Calculated properties

GeSi3 (P3m1), +1% biaxial strain in the (10-10) plane by LDA -> lowest zone-centre optic mode frequency (negative when imaginary) 86.14 cm^-1
CrNbO4 (chromium niobate) (Cmmm) by LDA -> density of states within about 0.2 eV of the Fermi energy 0.247 states/eV per atom, spin polarisation in the vicinity of the Fermi level 69.74 %, largest local spin magnetic moment μ_spin 2.483 μ_B
KYZr2O6 (Amm2) by LDA (remark: doubtful: it includes the strain energy of another functional's geometry) -> ΔHf -3.6 eV atom⁻¹
PbRu2SnO6 (P4/mmm) by PBEsol -> spin polarisation in the vicinity of the Fermi level -4.40 %
Ga2CS (P3m1) by PBE (remark: doubtful) -> effective mass of electrons 0.16 m₀
Li4SrSe2I2 (P4/mmm), +3% shear strain between [001] and [100] by GW (G₀W₀@PBE) -> theoretical bandgap 3.8 eV
bcc iron (Im-3m) by r2SCAN -> volume 12 Å³ per atom; vs experiment: volume = 11.64 Å³/atom (10 K, diffraction)
Ga2AlN3 (Cm) by PBE0@PBE -> theoretical smallest valence-to-conduction band gap at the same k-point 4.538 eV; vs experiment: Ga2AlN3 (alloy, P63mc): band gap = 4.09 eV (film, photoluminescence peak)
Pb2ZrSnO6 (Amm2) by r2SCAN (remark: doubtful) -> shortest O nearest-neighbour distance 2.018 angstrom
gallium-III by MACE-MPA-0 (machine-learned potential) -> volume 19 Å³ per atom; vs experiment: Ga (Cmcm): volume = 18.63 Å³/atom (220 K, diffraction)
ScIn2YN4 (P3m1), +3% biaxial strain in the (11-20) plane, other dimensions held by HSE06 -> theoretical bandgap 1.6 eV
Mn6AlBSb (P-6), spins ferromagnetic by PBE -> lattice constant a 6.590 angstrom, c-axis length 3.018 angstrom, density ρ 7.157 g/cm³, average nearest-neighbour interatomic distance 2.297 angstrom
SnSSe, atomically thin sheet, +2.25% uniaxial strain in its plane, at right angles to a shortest lattice vector, other dimensions held by MS2 -> ionization potential (IP) 6.4 eV
HfZr2VN4 (P4mm), +1% biaxial strain in the (001) plane by PBE -> volume 12 Å³ per atom
Li4MnCo3O8 (R-3m), -3% biaxial strain in the (0001) plane by HSE06 -> largest local spin magnetic moment μ_spin 1.902 μ_B
cubic CsPbF3 (Pm-3m) by PET-MAD-S 1.6 (machine-learned potential) -> ΔHf -2.7 eV atom⁻¹